Computed values

formula, space group, case, method, remark, result, measured
trigonal Ga3In3P4Sb2, P3m1, lattice parameters set to In3Ga3As4Sb2 values, DFT (r2SCAN), without LO-TO splitting, maximum zone-center phonon frequency (no LO-TO splitting) 336 cm^-1, -
Zr4N2AsSb, P-6m2, -, SevenNet-l3i5 (machine-learned potential), doubtful: it relaxed to a cell whose proportions differ from the given one's by over 8%; without LO-TO splitting, maximum zone-center phonon frequency (no LO-TO splitting) 489 cm^-1, -
cubic AgNi4Nd, F-43m, -, PBEsol+SOC, -, total magnetic moment per atom 0.26 μB/atom, -
hexagonal InPd, P63/mmc, lattice parameters set to AuIn values, hybrid DFT (HSE06), -, D(E) averaged from about 0.2 eV below to about 0.2 eV above EF 0.310 states/eV per atom; average Fermi velocity 10.19 10⁵ m/s, -
omega-Nb, P6/mmm, -, vdW-DF-cx, -, V/N 18.0 Å3/atom, Nb (Im-3m): volume = 17.98 Å³/atom (diffraction)
GaAl6As5Bi2, R3m, -, SCAN+rVV10, doubtful: it includes the strain energy of another functional's geometry, enthalpy of formation -0.32 eV/atom, -
rhombohedral Zn3CaSeTe3, R3m, -, hybrid DFT (HSE06), -, calculated Eg (direct) 2.239 eV, -
orthorhombic Ni2Si, Pmmn, lattice parameters set to Ni2Ge values, DFT (r2SCAN), -, "average nearest-neighbor distance 2.318 angstrom; ⟨dNN⟩ (Si site, 11-fold coordination) 2.514 angstrom", -
rhombohedral Pb3SrS4, R-3m, -, DFT (r2SCAN), -, a-axis length 4.241 angstrom; lattice constant c 41.57 angstrom; ρ 6.443 g/cm^3; average nearest-neighbor distance 2.994 angstrom, -
monoclinic Ba6S5Te, C2/m, -, PET-OMAD-S (machine-learned potential), -, V/N 33.5 Å3/atom, -
monoclinic TiGa4O8, C2/m, -, DFT-LDA, doubtful: it includes the strain energy of another functional's geometry, enthalpy of formation -2.41 eV/atom, -
Nb4C2PS, P-6m2, -, SevenNet-l3i5 (machine-learned potential), -, V/N 13.9 Å3/atom, -
D1a Ni4W, -, "under uniaxial strain of +2% in the [100] direction, other dimensions fixed", DFT (PBEsol), -, lowest optical phonon frequency at Γ (imaginary shown as negative) 174.0 cm^-1, -
AgCu2, I4/mmm, -, optPBE-vdW, -, calculated VBM–CBM gap 0.00 eV, -
γ-TeO2, P212121, -, N12, -, lowest optical phonon frequency at Γ (imaginary shown as negative) 57.92 cm^-1; direction-averaged optical dielectric constant 4.714; directionally averaged long-wavelength refractive index 2.171, "TeO2 (alpha, tetragonal paratellurite, P41212): electronic permittivity = 5.38 (single crystal, along c, 300 K, FT-IR reflectance); TeO2 (phase not stated): refractive index = 2.35 (visible)"
Al5N2P3, R3m, -, GW (G0W0@HSE06), -, calculated Eg (direct) 1.241 eV, -
ilmenite NbLiO3, -, +2% equibiaxial strain in (11-20), DFT (r2SCAN), -, calculated Eg (direct) 4.357 eV, "unstrained NbLiO3 (R3c): smallest direct gap = 3.8 eV (single crystal, optical absorption)"
monoclinic Tl2NaKBr4, P2/m, -, DFT (PBEsol), -, isotropic aggregate VS 1.282 km s⁻¹; Debye temperature from elastic constants 133.0 K, -
RbSr2TaO5, Immm, -, hybrid DFT (HSE06), -, calculated Eg (direct) 4.953 eV, -
tetragonal SnCdK2S4, I-42m, +0.5% equibiaxial strain in (110), DFT (PBEsol), -, V/N 25.0 Å3/atom, -
hexagonal Pd2HfSi, P63/mmc, -, DFT (r2SCAN), -, e-ph resistivity at 300 K (I ∥ ab) 29.63 μΩ·cm; phonon-limited electrical resistivity ρc at 300 K 117.0 μΩ·cm; e-ph coupling constant 0.703; electron mean free path at 300 K 5.044 nm, -
orthorhombic AlIn3AsP3, Pmm2, -, hybrid DFT (HSE06), -, V/N 24.9 Å3/atom, -
orthorhombic Ta3WC4, Amm2, -, DFT (r2SCAN), -, enthalpy of formation -0.07 eV/atom, -
BeAlSiP3, Cc, -, DFT (PBEsol), -, static relative permittivity 11.2, -
monoclinic Tl2YScTe3S, Pm, -, WC, -, calculated VBM–CBM gap 0.56 eV, -
tetragonal Na2RbCsSe2, P4mm, -, DFT (PBEsol), -, Debye temperature from elastic constants 174.0 K, -
tetragonal Zn3SSe2, I-4m2, +1.6% equibiaxial strain in (001), evGW0@r²SCAN, -, calculated Eg (direct) 2.875 eV, -
CaCo2O6, P-31m, on the lattice of CaIr2O6, DFT (r2SCAN), -, lowest optical phonon frequency at Γ (imaginary shown as negative) -436.6 cm^-1, -
tetragonal AcBaO2Br, I4mm, -, DFT (r2SCAN), -, a-axis length 4.285 angstrom; lattice constant c 13.86 angstrom; ρ 6.215 g/cm^3; average nearest-neighbor distance 2.701 angstrom; Br–neighbour distance averaged over the 22 closest atoms 4.056 angstrom, -
Hf2CrN3, Immm, -, MACE-MPA-0 (machine-learned potential), without LO-TO splitting, maximum zone-center phonon frequency (no LO-TO splitting) 510 cm^-1, -
hexagonal Mg3ZnSr3Si2, P-62m, -, hybrid DFT (HSE06), -, calculated VBM–CBM gap 0.00 eV, -
orthorhombic ordered Ga0.75Al0.25Sb, Amm2, -1.2% [001] uniaxial strain, hybrid DFT (HSE06), -, lowest optical phonon frequency at Γ (imaginary shown as negative) 46.24 cm^-1, -